First-principles data

tetragonal RhCo₃Al₄ (P4/mmm, No. 123), +1.5% uniaxial deformation along [001] by r2SCAN → volume per atom 11.8 Å³/atom
monoclinic MnGeSe₄ (C2/m, No. 12), AFM, alternating (001) planes by rVV10 → volume per atom 22.1 Å³/atom
orthorhombic CO₂ (Pnma, No. 62), at p = 3 GPa by rVV10 → volume per atom 11.9 Å³/atom; vs expt.: CO2 (Pa-3) at ambient pressure: volume = 14.82 Å³/atom (150 K, diffraction)
rhombohedral CoPd₂PtTe₆ (R3̄, No. 148), at p = 1.5 GPa by r²SCAN+rVV10 → volume per atom 22.4 Å³/atom
tetragonal IrPtCo₃Al₅ (P4mm, No. 99) by MACE-MPA-0 (machine-learned potential) → volume per atom 12.6 Å³/atom
cubic SeF₆ (Im3̄m, No. 229), at p = 6 GPa by r²SCAN+D3(BJ) → volume per atom 12.5 Å³/atom
Ta2RhAuCo2Cd2 (P-4m2), +2% biaxial strain in the (110) plane by PBEsol → volume per atom 15.6 Å³/atom
hexagonal TaNiGe (P6̄2m, No. 189) by OFR2 → volume per atom 13.9 Å³/atom
C6H14N4O4Te2 (P-1), at 2 GPa by r²SCAN+D3(BJ) → volume per atom 9.9 Å³/atom
rhombohedral MnNi₂Al₄ (R3̄m, No. 166) by r²SCAN+rVV10 (remark: doubtful) → volume per atom 13.4 Å³/atom
YTi3N4 (P63/mmc) by HSE06 → volume per atom 10.3 Å³/atom
tetragonal SmFe₂C₂ (I4/mmm, No. 139) by PBEsol → volume per atom 11.5 Å³/atom
tetragonal OsMn₂Al₃ (P4/mmm, No. 123) by PBEsol → volume per atom 12.9 Å³/atom
cubic BaNbS₃ (Pm3̄m, No. 221) by r²SCAN+SOC → volume per atom 23.2 Å³/atom
hexagonal La₃Zn₄Si₂ (P6̄2m, No. 189) by r²SCAN+SOC → volume per atom 22.1 Å³/atom
orthorhombic ordered Ge₁.₅Si₁.₅C (Pmm2, No. 25), -1.2% uniaxial deformation along [001] by CHGNet 0.3.0 (machine-learned potential) (remark: doubtful: it relaxed to a cell whose proportions differ from the given one's by over 8%) → volume per atom 15.7 Å³/atom